How well do first-principles methods describe NiTi3S6 (P-31c)?

### Volume
| source | value | notes |
|---|---|---|
| r2SCAN meta-GGA | 17.15 Å³/atom | calculated |
| expt. | 16.95 Å³/atom | diffraction |

### Lattice constant c
| source | value | notes |
|---|---|---|
| r2SCAN meta-GGA | 11.29 Å | calculated |
| expt. | 11.32 Å | diffraction |

### Lattice constant a
| source | value | notes |
|---|---|---|
| r2SCAN meta-GGA | 5.882 Å | calculated |
| expt. | 5.88 Å | diffraction |